| Compound | Space group | System | experiment | Functional | Remark | Result |
|---|---|---|---|---|---|---|
| CoCu | #123 | - | - | PBEsol | - | net magnetization 0.88 μB per atom |
| Co3NiSi8 | #65 | neutral missing Si atom (VSi) (next to 2 Co and 2 Ni), relative to the pure elements, supercell of 24 atoms | - | SevenNet-l3i5 (machine-learned potential) | - | E_form 1.59 eV |
| Li2HCl | #166 | (10-10) surface plane, film 5.8 angstroms in thickness | - | HSE06@PBE | - | electron affinity (EA) 1.37 eV |
| Ga3Sb2P | Imm2 | (010) surface, 6.2 Å film | - | PBEsol | - | E_surf 0.64 J m⁻² |
| GaInAsBi | #156 | (11-20) surface plane, film 4.3 angstroms in thickness | - | HSE03 | - | electron affinity (EA) 3.35 eV |
| GeSe2 (germanium diselenide) | #164 | ultrathin sheet, 4-layer stack | - | r²SCAN | doubtful | E_vac − E_F 5.80 eV |
| Fe3Co | #51 | (1 0 0) surface plane, film 5.9 angstroms in thickness | - | LDA | - | E_vac − E_F 4.91 eV |
| chalcopyrite copper gallium diselenide | - | (1 1 0) surface plane, film 5.9 angstroms in thickness | CuGaSe2 (I-42d): electron affinity = 4 eV | PBE | - | electron affinity (EA) 4.40 eV |
| GeSi3 | #156 | neutral missing Si atom (VSi) (next to 4 Si), silicon-rich, 72 atoms/cell | - | PET-OMat-S (machine-learned potential) | - | E_form 2.75 eV |
| Ba2SrHfTi2O9 | Cmmm | - | - | PBEsol+U | - | effective mass of electrons 0.65 m_e |
| NiPS3 (nickel phosphorus trisulfide) | #12 | - | ordered moment = 1.05 μB (monoclinic layered honeycomb, for Ni, quoted from earlier experiment) | rev-vdW-DF2 | - | largest atomic spin magnetic moment 1.035 Bohr magnetons |
| CuPt-type InAlP2 | - | (11-20) surface plane, film 8.0 angstroms in thickness | - | PBEsol | - | IP 5.55 eV |